[HSE06] Ruddlesden-Popper Ba2ZrO4 [I4/mmm]: volume = 17 Å³/atom [experiment: volume = 17.16 Å³/atom (diffraction)]
[r2SCAN] LaCuP [P6_3/mmc]: single-crystal elastic constant C33 = 164.9 GPa, single-crystal elastic constant C44 = 66.71 GPa, νH = 0.228, longitudinal wave velocity of the polycrystalline aggregate = 5.466 km s⁻¹, polycrystalline shear wave velocity = 3.246 km s⁻¹, Debye temperature from elastic wave velocities = 394.3 K